Simulation summary

Q: What does HSE06 give for ZnNi4Y2As3 (P-4m2)?
A: The DOS within ~0.4 eV of E_F is 0.366 states/eV per atom.

Task: estimate the vdW-DF-cx result for SnTiHf2Te8 (P2/m) (remark: doubtful: it includes the strain energy of another functional's geometry).
Answer: heat of formation -0.61 eV/atom

Task: estimate the r2SCAN result for W8V (I4/mmm).
Answer: heat of formation -0.05 eV/atom

Q: What does PBEsol give for the (110) face of Cu3TlSe2 (C2/m) (11.1 Å film)?
A: The surface energy γ is 0.38 J/m2.

Task: estimate the PBEsol result for the (110) face of Cu3NiPt (Imm2) (8.4 Å film).
Answer: workfunction 5.23 eV

Q: What does PBEsol+DMFT give for Sn3TiS7Se (R3m)?
A: The largest long-lived d-shell local moment in the paramagnetic state is 0.051 μ_B and the highest instantaneous on-site magnetic moment of the d electrons is 1.389 μ_B.

Q: What does PBEsol give for VMgO3 (Cmcm)?
A: The bulk modulus B_0 is 116 GPa.

Task: estimate the MACE-MPA-0 (machine-learned potential) result for Cd substituting for Hg in Mg3HgSe4 (Pmn21) (1 in 4).
Answer: substitution energy -0.91 eV

Q: What does r2SCAN give for Cd on the Pt site in In2Pt (Fm-3m) (25% Cd)?
A: The cell parameter a is 6.503 Å, the average distance from the dopant site to its 8 nearest neighbors is 2.908 Å and the lattice volume change on a per-atom basis is 4.364 %.

Q: What does OFR2 give for a substitutional Bi atom in W (1 in 32)?
A: The DOS within ~0.4 eV of E_F is 0.486 states/eV per atom.

Q: What does r2SCAN give for a neutral vacant Si site in Cu6ScSi2 (P4/mmm) (36-atom cell)?
A: The mean radial shift ⟨Δr⟩ of the defect's first neighbours (negative if inward) is -0.136 Å and the largest displacement of a host atom is 0.305 Å.

Task: estimate the HSE06 result for S on the As site (site 1 of 2) in ordered Ga0.5Al0.5As0.75Sb0.25 (Cmm2) (1 in 12).
Answer: substitution energy 0.51 eV

Task: estimate the HSE06 result for Li on the Ga site in chalcopyrite GaAgTe2 (1 in 8).
Answer: theoretical maximum bandgap in the neighbourhood of the Fermi energy 1.199 eV and theoretical electronic gap between occupied and empty levels 0.000 eV
As measured, undoped GaAgTe2 (I-42d) has a band gap of 1.36 eV.

Task: estimate the r2SCAN result for the (001) surface of Ti2Fe3Pt4 (C2/m) (15.3 Å film) (remark: doubtful).
Answer: workfunction 4.22 eV

Q: What does vdW-DF3-opt2 give for the (010) face of RuWNb2O8 (Cmmm) (10.3 Å film) (remark: doubtful: it includes the strain energy of another functional's geometry)?
A: The surface energy γ is 1.39 J/m2.

Q: What does r2SCAN give for Sn on the Pt site in L12 InPt3 (1 in 24) (remark: doubtful)?
A: The substitution energy is -0.50 eV.

Task: estimate the PBEsol result for SrTeF6 (C2/m).
Answer: θ_D^el 245.4 K

Task: estimate the rVV10 result for a two-dimensional structure of GeAs2 (Pbam) (2 layers).
Answer: average electron effective mass 0.13 m₀

Q: What does r²SCAN+SOC give for the (10-11) face of AlYSi2 (P-3m1) (10.1 Å film)?
A: The workfunction is 4.27 eV.

Task: estimate the r2SCAN result for the (11-20) face of ordered Hg0.4Zn0.6Se0.2Te0.8 (R3m) (8.7 Å film).
Answer: theoretical electronic band gap 1.43 eV

Task: estimate the LDA result for YScCu2O4 (P-3m1).
Answer: average electron effective mass 0.95 m₀

Task: estimate the PET-OMAD-S (machine-learned potential) result for SrSiV2O8 (P-3) (remark: doubtful: the cell is unstable against strain in DFT).
Answer: Hill-averaged shear modulus G_H 38.69 GPa, VRH Young's modulus 100.7 GPa, C11 177.8 GPa, C12 88.50 GPa, C13 39.42 GPa and C33 111.5 GPa

Q: What does r²SCAN+D3(BJ) give for Cl on the Te site (site 1 of 4) in PdPt5Te12 (C2/m) (1 in 24)?
A: The cell parameter a is 6.903 Å, the length of lattice vector b is 11.95 Å, the unit-cell parameter c is 11.54 Å, the average distance from the dopant site to its 3 nearest neighbors is 2.735 Å and the lattice volume change on a per-atom basis is -0.166 %.

Q: What does HISS give for the (001) surface of K2NiF4-type Ca2SiO4 (I4/mmm) (11.6 Å film)?
A: The theoretical electronic band gap is 4.80 eV.

Task: estimate the HSE06 result for Mn2CrSrF8 (Cmmm) (remark: not the ground state).
Answer: theoretical electronic band gap 2.92 eV

Task: estimate the rVV10 result for As substituting for S (next to 3 W) in TaWS2Se2 (R3m) (12.5% As) (remark: doubtful: the cells may differ in a second way, such as a distortion that only some of them made, so their differences needn't come from the stated change).
Answer: DOS within ~0.4 eV of E_F 0.518 states/eV per atom

Q: What does r2SCAN give for Pd3MgSr3 (Cmcm)?
A: The volume is 26.2 Å³/atom.

Task: estimate the r2SCAN result for HfSnS2Te2 (Cm).
Answer: cell parameter a 14.00 Å, length of lattice vector b 7.466 Å and unit-cell parameter c 7.940 Å

Q: What does PBEsol give for P on the B site in RhIrBaB2 (I-4m2) (1 in 10)?
A: The substitution energy is -1.24 eV.

Q: What does MEAM (force field) give for the (100) surface of V4Pd (Fmmm) (7.7 Å film)?
A: The surface energy γ is 2.46 J/m2.

Task: estimate the optPBE-vdW result for Sn4Ag9Au3 (P3m1) (remark: doubtful: it includes the strain energy of another functional's geometry).
Answer: heat of formation 0.09 eV/atom

Q: What does HSE06 give for MgLaSn (Fmmm)?
A: The θ_D^el is 278.6 K.